Computed values

zero-dimensional perovskite Cs4PbBr6 (R-3c) / MS2 / formation energy from the elements -1.7 eV per atom
vacancy-ordered double perovskite Rb₂TeBr₆ / DFT (r2SCAN) / formation energy from the elements -1.2 eV per atom
cubic SrF₂ (Fm-3m, #225) / vdW-DF2 / formation energy from the elements -4.3 eV per atom [experiment: formation enthalpy -1218 kJ/mol (powder, 298 K, precipitation calorimetry)]
Fe₃Al₂Si₄ (Cmcm, #63) / LAK / formation energy from the elements 0.0 eV per atom